TiZr3S8 (Pmm2, no. 25)
functional: DFT (LDA)
density: 4.222 g/cm³
mean distance to the nearest neighbour: 2.480 Å
lattice constant a: 4.255 Å
lattice constant b: 8.635 Å
lattice constant c: 6.188 Å
mean distance from the S site to its first shell of neighbours: 2.771 Å

mercury monoxide (HgO) (P6_3mc, no. 186)
functional: DFT-PBEsol
density: 10.26 g/cm³
mean distance to the nearest neighbour: 2.230 Å
lattice constant a: 3.756 Å
lattice constant c: 17.22 Å
mean distance from the O site to its 4 nearest neighbours: 2.260 Å
experiment: HgO (montroydite, orthorhombic, Pnma): density 11.1 g/cm³ (277 K)

aluminium nitride (AlN) (P6_3/mmc, no. 194)
functional: rev-vdW-DF2
density: 2.197 g/cm³
mean distance to the nearest neighbour: 1.807 Å
lattice constant a: 3.129 Å
lattice constant c: 7.306 Å
mean distance from the Al site to its 3 nearest neighbours: 1.807 Å
experiment: AlN (graphite-like (g-AlN), P63/mmc): a = 3.08 Å (film, few-monolayer epitaxial layer on nitrided Si(111)); AlN (point group 6mm, P63mc): density 3.26 g/cm³

NiScP (F-43m, no. 216)
functional: DFT-PBEsol
density: 5.056 g/cm³
mean distance to the nearest neighbour: 2.430 Å
lattice constant a: 5.613 Å
mean distance from the P site to its 4 nearest neighbours: 2.430 Å

NaY3S3TeSe (P-6)
functional: DFT-PBEsol
density: 2.926 g/cm³
mean distance to the nearest neighbour: 2.618 Å
lattice constant a: 9.540 Å
lattice constant c: 4.266 Å
mean distance from the Na site to its 3 nearest neighbours: 2.592 Å

WSnTe4 (P-6m2, no. 187)
functional: rev-vdW-DF2
density: 7.957 g/cm³
mean distance to the nearest neighbour: 2.921 Å
lattice constant a: 3.621 Å
lattice constant c: 14.94 Å
mean distance from the Sn site to its 6 nearest neighbours: 3.086 Å

NbBa2YO6 (P4/mmm, no. 123)
functional: DFT-PBE
density: 5.904 g/cm³
mean distance to the nearest neighbour: 2.230 Å
lattice constant a: 4.272 Å
lattice constant c: 8.514 Å
mean distance from the Y site to its 4 nearest neighbours: 2.136 Å
experiment: NbBa2YO6 (Fm-3m): density 6.11 g/cm³

SiZrO4 (R-3m, no. 166)
functional: DFT-PBEsol
density: 5.438 g/cm³
mean distance to the nearest neighbour: 1.948 Å
lattice constant a: 3.535 Å
lattice constant c: 15.52 Å
mean distance from the Si site to its 8 nearest neighbours: 2.017 Å
experiment: SiZrO4 (phase not stated): density 4.6 g/cm³ (293 K)

zinc tin nitride (ZnSnN2) (R3m, no. 160)
functional: PBE+D3(BJ)
density: 6.413 g/cm³
mean distance to the nearest neighbour: 2.048 Å
lattice constant a: 3.399 Å
lattice constant c: 16.47 Å
mean distance from the Sn site to its first shell of neighbours: 2.027 Å

GaYO3 (R32, no. 155)
functional: DFT-PBE
density: 5.532 g/cm³
mean distance to the nearest neighbour: 2.088 Å
lattice constant a: 5.450 Å
lattice constant c: 14.46 Å
mean distance from the Ga site to its 6 nearest neighbours: 2.077 Å

calcium trisulfide (CaS3) (Pmm2, no. 25)
functional: DFT-PBEsol
density: 2.718 g/cm³
mean distance to the nearest neighbour: 2.463 Å
lattice constant a: 4.218 Å
lattice constant b: 5.092 Å
lattice constant c: 3.876 Å
mean distance from the Ca site to its 6 nearest neighbours: 2.843 Å

normal spinel magnesium thioindate
functional: DFT-PBEsol
density: 4.079 g/cm³
mean distance to the nearest neighbour: 2.507 Å
lattice constant a: 10.76 Å
mean distance from the In site to its 6 nearest neighbours: 2.614 Å
experiment: density 4.132 g/cm³ (spinel, X-ray density), a = 10.708 Å (spinel, inverse spinel)

B2NSb (R3m, no. 160)
functional: DFT-PBE
density: 5.314 g/cm³
mean distance to the nearest neighbour: 1.790 Å
lattice constant a: 3.252 Å
lattice constant c: 16.11 Å
mean distance from the Sb site to its 4 nearest neighbours: 2.195 Å

AlGa2N3 (P-6m2)
functional: PBE+D3(BJ)
density: 3.788 g/cm³
mean distance to the nearest neighbour: 1.832 Å
lattice constant a: 3.173 Å
lattice constant c: 20.95 Å
mean distance from the Ga site to its 3 nearest neighbours: 1.832 Å

NbTaS5 (I4mm, no. 107)
functional: DFT-PBEsol
density: 3.069 g/cm³
mean distance to the nearest neighbour: 2.310 Å
lattice constant a: 6.433 Å
lattice constant c: 11.35 Å
mean distance from the S site to its 2 nearest neighbours: 2.329 Å

GaInCu2O4 (C2/m, no. 12)
functional: DFT-PBEsol
density: 6.382 g/cm³
mean distance to the nearest neighbour: 1.892 Å
lattice constant a: 11.60 Å
lattice constant b: 3.122 Å
lattice constant c: 5.459 Å
β of the conventional cell: 98.57 °

AlInPAs (Pmm2, no. 25)
functional: DFT-PBE
density: 4.141 g/cm³
mean distance to the nearest neighbour: 2.476 Å
lattice constant a: 4.106 Å
lattice constant b: 4.136 Å
lattice constant c: 5.848 Å
mean distance from the Al site to its 4 nearest neighbours: 2.453 Å

Ti2SrCaO6 (P4/mmm, no. 123)
functional: DFT-PBEsol
density: 4.575 g/cm³
mean distance to the nearest neighbour: 2.088 Å
lattice constant a: 3.871 Å
lattice constant c: 7.738 Å
mean distance from the Ti site to its 6 nearest neighbours: 1.935 Å

MoCoSr2O6 (Fm-3m, no. 225), under 2 GPa pressure
functional: DFT-PBEsol
density: 5.995 g/cm³
mean distance to the nearest neighbour: 2.087 Å

In2Sc2YN5 (P1, no. 1)
functional: DFT-PBEsol
density: 6.429 g/cm³
mean distance to the nearest neighbour: 2.251 Å
lattice constant a: 5.602 Å
lattice constant b: 6.588 Å
lattice constant c: 7.341 Å

V2WTiO8 (Pm)
functional: DFT-PBEsol
density: 6.187 g/cm³
mean distance to the nearest neighbour: 1.909 Å
lattice constant a: 4.635 Å
lattice constant b: 2.878 Å
lattice constant c: 9.287 Å
β of the conventional cell: 90.95 °

HfZrMg2S6 (R3, no. 146)
functional: DFT-PBE
density: 3.997 g/cm³
mean distance to the nearest neighbour: 2.535 Å
lattice constant a: 6.451 Å
lattice constant c: 17.66 Å
mean distance from the Hf site to its 6 nearest neighbours: 2.553 Å

InAl2BN4 (P3m1)
functional: DFT-PBE
density: 4.545 g/cm³
mean distance to the nearest neighbour: 1.807 Å
lattice constant a: 3.112 Å
lattice constant c: 10.27 Å
mean distance from the In site to its 4 nearest neighbours: 2.088 Å

Al2NP (Pmn2_1, no. 31)
functional: DFT-PBEsol
density: 2.820 g/cm³
mean distance to the nearest neighbour: 2.018 Å
lattice constant a: 3.419 Å
lattice constant b: 6.197 Å
lattice constant c: 5.500 Å
mean distance from the Al site to its first shell of neighbours: 1.972 Å

InZnAlO4 (R3m, no. 160)
functional: DFT-PBEsol
density: 5.751 g/cm³
mean distance to the nearest neighbour: 1.946 Å
lattice constant a: 3.254 Å
lattice constant c: 25.62 Å
mean distance from the Al site to its 5 nearest neighbours: 1.881 Å

RbNiBr3 (P63/mmc)
functional: DFT-PBE
density: 4.160 g/cm³
mean distance to the nearest neighbour: 2.801 Å
lattice constant a: 7.489 Å
lattice constant c: 6.310 Å
mean distance from the Br site to its 2 nearest neighbours: 2.564 Å
experiment: a = 7.268, c = 6.208 Å (diffraction)

GaAl3Sb4 (Pmm2), at 8 GPa
functional: DFT-PBEsol
density: 6.257 g/cm³
mean distance to the nearest neighbour: 2.719 Å
shortest distance from Al to its first shell of neighbours: 2.718 Å
longest distance from Al to its first shell of neighbours: 2.880 Å
change in volume: -24.00 %

NbKSe3 (R3m, no. 160)
functional: DFT-PBE
density: 4.377 g/cm³
mean distance to the nearest neighbour: 2.648 Å
lattice constant a: 7.259 Å
lattice constant c: 9.202 Å
mean distance from the Se site to its first shell of neighbours: 2.402 Å

beta-iron monoselenide (P4/nmm, no. 129)
functional: rVV10
remark: not the ground state; doubtful
density: 5.953 g/cm³
mean distance to the nearest neighbour: 2.323 Å
lattice constant a: 3.692 Å
lattice constant c: 5.518 Å
mean distance from the Se site to its 4 nearest neighbours: 2.323 Å
experiment: density 6.7 g/cm³ (300 K), a = 3.771, c = 5.52 Å (tetragonal P4/nmm, single crystal, 300 K, X-ray diffraction)

BiCd3As (Cmme, no. 67)
functional: DFT-PBEsol
density: 7.522 g/cm³
mean distance to the nearest neighbour: 2.768 Å
lattice constant a: 7.933 Å
lattice constant b: 10.58 Å
lattice constant c: 6.535 Å
mean distance from the Bi site to its 6 nearest neighbours: 3.073 Å

potassium hexafluoroarsenate(V) (KAsF6) (R-3, no. 148)
functional: DFT-PBE
density: 2.615 g/cm³
mean distance to the nearest neighbour: 1.906 Å
mean distance from the K site to its 6 nearest neighbours: 2.737 Å

Al7N4P3 (R3m, no. 160)
functional: DFT-PBEsol
density: 2.833 g/cm³
mean distance to the nearest neighbour: 2.029 Å
lattice constant a: 3.374 Å
lattice constant c: 60.26 Å
mean distance from the Al site to its first shell of neighbours: 2.081 Å